Computed values

AlGaInBAs4 [I-4], at the lattice parameters of InGaAlBP4
functional: r²SCAN
remark: without LO-TO splitting
highest Γ-point phonon frequency: 641 1/cm

silver zinc vanadium oxide (AgZnVO4) [I-4], ε_biax = -0.8% in the (100) plane
functional: HISS
remark: without LO-TO splitting
highest Γ-point phonon frequency: 927 1/cm

hafnium scandium nitride (Hf2ScN) [P6_3/mmc], [11-20] axis strained by +2.4%, remaining dimensions unchanged
functional: PET-OMAD-S (machine-learned potential)
remark: without LO-TO splitting
highest Γ-point phonon frequency: 500 1/cm

α2-GaTi3
functional: HSE
remark: without LO-TO splitting
highest Γ-point phonon frequency: 312 1/cm

Al3Ni2 [Immm], +2% biaxial strain in the (100) plane, other dimensions held
functional: PET-MAD-S 1.6 (machine-learned potential)
remark: without LO-TO splitting
highest Γ-point phonon frequency: 339 1/cm

Pt-Ag-Ti-Cu compound Pt4AgTiCu4 [Pmmm], ε_biax = -1.5% in the (100) plane
functional: EAM (force field)
remark: doubtful: it relaxed to a cell whose proportions differ from the given one's by over 8%; without LO-TO splitting
highest Γ-point phonon frequency: 269 1/cm

Ti-Nb-Mo-Cu compound TiNbMoCu [F-43m]
functional: HSEsol
remark: without LO-TO splitting
highest Γ-point phonon frequency: 244 1/cm

trigonal Se [P3121], +1.5% uniaxial strain along [1-100]
functional: HSE06+D3
remark: without LO-TO splitting
highest Γ-point phonon frequency: 266 1/cm
expt.: unstrained Se (chain-structured selenium, P3121): highest zone-centre phonon 236 cm⁻¹ (powder, Raman spectroscopy)

1T-hafnium diselenide, ε_biax = -3.6% in the (0001) plane
functional: r²SCAN+D3(BJ)
remark: without LO-TO splitting
highest Γ-point phonon frequency: 240 1/cm

Hg5S3Te2 [I-4m2]
functional: GGA-PBEsol
remark: without LO-TO splitting
highest Γ-point phonon frequency: 247 1/cm

Be2SSe [P-4m2], ε_biax = +1% in the (100) plane
functional: GGA-PBEsol
remark: without LO-TO splitting
highest Γ-point phonon frequency: 625 1/cm

orthorhombic molybdenum monoboride, ε_biax = +0.8% in the (001) plane
functional: MACE-MPA-0 (machine-learned potential)
remark: without LO-TO splitting
highest Γ-point phonon frequency: 678 1/cm

cesium chloride (CsCl2) [C2/m], at the lattice parameters of CsBr2
functional: r²SCAN
remark: without LO-TO splitting
highest Γ-point phonon frequency: 367 1/cm

MoPt2-type Pt2V, +2% biaxial strain in (001), no Poisson relaxation
functional: HSE
remark: without LO-TO splitting
highest Γ-point phonon frequency: 210 1/cm

magnesium mercury telluride (Mg3HgTe4) [P-43m], uniaxial [001] strain of +3%
functional: r²SCAN
remark: without LO-TO splitting
highest Γ-point phonon frequency: 269 1/cm

cesium rubidium calcium phosphide (CsRbCa2P2) [P4mm]
functional: GGA-PBEsol
remark: without LO-TO splitting
highest Γ-point phonon frequency: 246 1/cm